1. orthorhombic Al2TeS in Fmmm, orthorhombic, at 1 GPa: r²SCAN volume 24.8 Å3/atom
2. rhombohedral CaSrF4 in R-3m, rhombohedral: PET-MAD-S 1.6 (machine-learned potential) frequency of the lowest Γ-point optical mode (negative values denote imaginary frequencies) 109.2 cm-1
3. tetragonal NiAg3 in P4/mmm, tetragonal, -1% uniaxial strain along [110]: MACE-MPA-0 (machine-learned potential) strain energy 0.290 meV/atom, axial stress under uniaxial loading (tensile positive) -0.559 GPa
4. orthorhombic LaFeRhGe4 in Pnma, orthorhombic: PBE enthalpy of formation -0.45 eV/atom
5. tetragonal SiO2 in I-4, tetragonal, +1.5% biaxial strain in the (110) plane: HSE06@PBE computed Eg 7.33 eV [measured: unstrained SiO2 (phase not stated): band gap 9.0 eV (300 K)]
6. MgZnO2 in P3m1, at 15 GPa: r²SCAN (remark: without LO-TO splitting) highest-frequency Γ mode without LO–TO splitting 638 cm-1
7. AuCu3-type ScIn3: r²SCAN+SOC Poisson's ratio from the Hill-averaged bulk and shear moduli 0.328, polycrystalline longitudinal elastic wave velocity vl 3.704 km s⁻¹, polycrystalline shear wave velocity 1.876 km s⁻¹, θD from the mean sound velocity 221.0 K
8. trigonal HfTiS4 in P-3m1, trigonal, -1% biaxial strain in the (0001) plane: rev-vdW-DF2 strain energy 2.357 meV/atom, mean in-plane stress σ∥ (positive = tensile) -1.725 GPa
9. spinel CdCr2S4 in Fd-3m, cubic, spins ferromagnetic: PBEsol maximum spin magnetic moment on a single atom 2.685 μB [measured: CdCr2S4 (normal cubic spinel, Fd-3m): ordered moment 3 μB (single crystal, for Cr, 2 K, SQUID magnetometry)]
10. tetragonal CoAl3 in P4/mmm, tetragonal, +0.8% biaxial strain in the (001) plane: MEAM (force field) strain energy 1.108 meV/atom, mean in-plane stress σ∥ (positive = tensile) 1.552 GPa
11. La2GeMoN4 in P-6m2: PET-MAD-S 1.6 (machine-learned potential) (remark: without LO-TO splitting) highest-frequency Γ mode without LO–TO splitting 631 cm-1
12. rhombohedral Ti3W3Sb2 in R32, rhombohedral: PET-MAD-S 1.6 (machine-learned potential) frequency of the lowest Γ-point optical mode (negative values denote imaginary frequencies) 88.08 cm-1
13. triclinic HfZr3O8 in P1, triclinic, -3% uniaxial strain along [001]: PBE strain energy 6.603 meV/atom, axial stress under uniaxial loading (tensile positive) -5.367 GPa
14. tetragonal NdZn2Si2 in I4/mmm, tetragonal: r²SCAN volume 18.0 Å3/atom
15. inverse perovskite Sc3InN, -3% biaxial strain in the (001) plane: PET-MAD-S 1.6 (machine-learned potential) (remark: without LO-TO splitting) highest-frequency Γ mode without LO–TO splitting 528 cm-1
16. MnB4 in Immm, spins alternating (110) planes: PBEsol magnetic moment per atom 0.00 μ_B/atom
17. trigonal Ti2Mo5CrN8 in P3m1, trigonal, +3% biaxial strain in the (0001) plane, other dimensions held: PBE density of electronic states g(E) within roughly 0.4 eV on either side of the Fermi level 0.596 states/eV per atom, strain energy 36.08 meV/atom, mean in-plane stress σ∥ (positive = tensile) 18.50 GPa
18. Co3Cu2 in P-3m1, +1.2% uniaxial strain along [0001]: MEAM (force field) volume 11.4 Å3/atom
19. rhombohedral EuB2TiO6 in R-3, rhombohedral: PBE+U magnetic moment per atom 0.70 μ_B/atom
20. hexagonal CoNbSe4 in P-6m2, hexagonal: SevenNet-0 (machine-learned potential) (remark: doubtful: it includes the strain energy of another functional's geometry) enthalpy of formation -0.51 eV/atom
21. orthorhombic Si2CN4 in Aea2, orthorhombic, +2.4% biaxial strain in the (001) plane: PW91 volume 14.1 Å3/atom
22. NbWMo2S8 in Imm2: r²SCAN+D3(BJ) volume 18.2 Å3/atom
23. trigonal InAlPSb in P3m1, trigonal: PBE+D3(BJ) enthalpy of formation -0.17 eV/atom
24. anti-CdI2-type Ta2C, -1.2% biaxial strain in the (0001) plane: r²SCAN (remark: doubtful) ⟨vF⟩ 4.484 10⁵ m/s